{"formula": "H6KLaZn", "sg": "P3m1", "case": "+4.5% [0001]/[1-100] shear strain", "xc": "PBEsol", "lowest optical phonon frequency at Γ (imaginary shown as negative) [1/cm]": 115.1, "orientationally averaged electronic relative permittivity εr,∞": 6.955}
{"formula": "SnSeTe", "case": "sheet", "xc": "PBEsol", "lowest optical phonon frequency at Γ (imaginary shown as negative) [1/cm]": 21.50}
{"formula": "ordered Zr0.5Ti0.5WSi2", "sg": "Pmm2", "xc": "LDA", "first-shell Zr bond distance (max.) [angstrom]": 2.974}
{"formula": "C", "sg": "Fd-3m", "case": "-1.5% biaxial strain in the (001) plane", "xc": "LDA", "mean atomic volume [A^3/atom]": 5.4, "experiment": "unstrained C (Fd-3m): volume = 5.67 Å³/atom (283 K, diffraction)"}